Calculated properties

Formula, Symmetry, System, observed, Method, ΔEf [eV atom⁻¹]
Br8PmTa, P2/c, -, -, r2SCAN+rVV10, -1.46
Li2CuO2, Immm, -, "formation enthalpy = -778.2 kJ/mol (powder, 298 K, oxide melt drop solution calorimetry)", r2SCAN+U+rVV10, -1.60
B4Cr2H3Li2O12, P1, -, -, r2SCANh, -2.17
BiCu4O4, P4/nmm, -, -, r2SCAN+rVV10, -0.69
Bi3LaO6, P2_1, -, -, r2SCAN+rVV10, -1.93
Cu2FeO7Rh3, P-1, -, -, r2SCAN+U, -0.99
AsCdPSi, I2_12_12_1, -, -, HSE, -0.23
Co3In3P4, Cmc2_1, -, -, r2SCAN+rVV10, -0.22
Mg7Mn6NiO14, P4mm, -, -, r2SCAN+U, -2.44
CuGaNi6, P4/mmm, -, -, r²SCAN, -0.10
Zr5C4Sb, P63/mmc, -, -, GGA-PBEsol, -0.92
B2Mg3O6, R-3c, -, -, r²SCAN, -2.71
AuBiEuO6Y, P-1, -, -, r²SCAN, -2.15
Co4Pt, I4/m, -, -, r²SCAN, -0.04
NTa2Zn4, P3, -, -, r²SCAN, -0.39
As2Ge3Se3, P-1, -, -, r2SCAN+rVV10, -0.20
Ge3Ti, Pmma, -, -, r²SCAN, -0.25
GaNbO3, C2/m, -, -, r²SCAN, -2.31
Li3MoN3, Cc, -, -, r2SCANh, -0.72
BiCoGaO6, P321, -, -, r2SCAN+U+rVV10, -1.28
CuSnTi2, Fm-3m, no spin, -, r²SCAN, -0.14
AlHfLiNi, F-43m, -, -, r²SCAN, -0.50
FeO3V, Pna2_1, -, -, r2SCAN+U, -2.09
Cu7O3, Pmmm, -, -, r²SCAN, -0.43
Mn2Ti, I4/mmm, -, "Mn2Ti (P63/mmc): formation enthalpy = -87 kJ/mol (give or take 0.023, at 298 K, by drop calorimetry)", r²SCAN, -0.08
IrLi4O4, C2/m, -, -, r²SCAN, -1.60
AsMg6, R-3, -, -, r²SCAN, -0.05
PtGeO3, R-3m, -, -, r²SCAN, -0.91
Ge2S6Si, I-42d, -, -, r2SCAN+rVV10, -0.52
BaLaO2, P-3m1, -, -, r²SCAN, -2.92
Al2N, P3m1, -, -, r²SCAN, -1.04
Zr2TiO6, C2/c, -, -, r²SCAN, -3.55